Computed values

Ta4AlSi (space group I422, tetragonal); HSE06; volume per atom: 16.5 Å3/atom
AlB3P2As2 (space group P3m1, trigonal); HSEsol (remark: without LO-TO splitting); highest phonon wavenumber at q = 0 (without LO–TO splitting): 771 cm⁻¹
K2InBiI5Br (space group P1, triclinic); HSE06; volumetric mass density: 3.964 g/cm3; average nearest-neighbor distance: 3.131 Å; a-axis length: 8.501 Å; lattice parameter b: 8.542 Å; lattice parameter c: 8.819 Å; average distance from Br to its 4 nearest neighbors: 3.240 Å
L12 Pt3Co; vdW-DF2; net spin moment: 0.71 Bohr magnetons per atom [expt.: saturation moment per atom 0.61 μB]
BeCdGe2Bi4 (space group I-4); PET-OMat-S (machine-learned potential); incompressibility: 38 GPa
TeS2 (space group R-3m, rhombohedral), +2.4% uniaxial deformation along [11-20]; rev-vdW-DF2; lowest ω_opt(Γ) (< 0 if imaginary): 76.23 cm⁻¹
Li2HgSiS3Se (space group Cm); HSE06; volume per atom: 21.4 Å3/atom
ordered ScTaSn0.75Ge0.25 (space group I4mm, tetragonal); r2SCAN+SOC; heat of formation: -0.48 eV per atom
Fe2Co3Si (space group P-3m1, trigonal); HSE06; lowest ω_opt(Γ) (< 0 if imaginary): 207.6 cm⁻¹
Ba2BN2Cl (space group R-3m, rhombohedral); r2SCAN; volume per atom: 24.4 Å3/atom
K2CaZnSTe2 (space group Cm, monoclinic); PET-OMat-S (machine-learned potential); heat of formation: -1.13 eV per atom
PbSnZn2Te4 (space group I-4); PET-OMAD-S (machine-learned potential) (remark: doubtful: the cell is unstable against strain in DFT); C11: 53.88 GPa; C12: 41.14 GPa; C13: 28.93 GPa; C33: 20.27 GPa; C44: 5.52 GPa
Hf2SiP3 (space group P-4m2); LDA; N(E) within ~0.2 eV of EF: 0.259 states/eV per atom
MoP (space group Cmcm), on the lattice of CrP; rev-vdW-DF2; N(E) within ~0.2 eV of EF: 0.468 states/eV per atom; mean Fermi speed: 5.940 10⁵ m/s
Hf3ZrCN3 (space group Pm-3m); LDA; N(E) within ~0.2 eV of EF: 0.276 states/eV per atom
ordered Hg0.8Zn0.2S (space group R3m, rhombohedral); Stillinger-Weber (force field) (remark: without LO-TO splitting); highest phonon wavenumber at q = 0 (without LO–TO splitting): 442 cm⁻¹
Pb5Sn3 (space group R3m, rhombohedral); PBEsol; lowest ω_opt(Γ) (< 0 if imaginary): 15.82 cm⁻¹
SrZrO3 (space group Pnma, orthorhombic), (001) biaxial strain, ε∥ = +2%, ε⊥ = 0; r2SCAN; lowest ω_opt(Γ) (< 0 if imaginary): 86.37 cm⁻¹; mean electronic dielectric constant ε∞: 4.246; long-wavelength refractive index n∞ averaged over polarisation directions: 2.061
MnAl5 (space group P-62m, hexagonal), (0001) biaxial strain, ε∥ = +1.5%, ε⊥ = 0; vdW-DF3-opt1; E_strained − E_unstrained: 5.791 meV atom⁻¹; ⟨σ∥⟩ (tension positive): 4.134 GPa
RhPdO2 delafossite, -3% uniaxial deformation along [11-20]; HSE06 (remark: without LO-TO splitting); highest phonon wavenumber at q = 0 (without LO–TO splitting): 711 cm⁻¹ [expt.: unstrained RhPdO2 (delafossite, R-3m): highest zone-centre phonon 664 cm⁻¹ (A1g, highest of Raman-active modes only, Raman scattering)]
Cs2CdO2 (space group I4/mmm); r2SCAN; calculated Eg^dir: 2.119 eV
Y2O3 (space group Pbcn), at 5 GPa; r2SCAN; lowest ω_opt(Γ) (< 0 if imaginary): 97.39 cm⁻¹; mean electronic dielectric constant ε∞: 4.006; long-wavelength refractive index n∞ averaged over polarisation directions: 2.002 [expt.: Y2O3 (Ia-3) at ambient pressure: electronic permittivity 3.64, refractive index 1.92 (at 589 nm)]
TaVPt2Al2 (space group P-4m2, tetragonal); PBEsol+DMFT; largest screened d-shell local moment in the paramagnetic phase: 0.000 μB; max. d-shell μ_inst: 1.926 μB
RbScPH (space group P63mc); r2SCAN+D3(BJ); calculated Eg^dir: 2.345 eV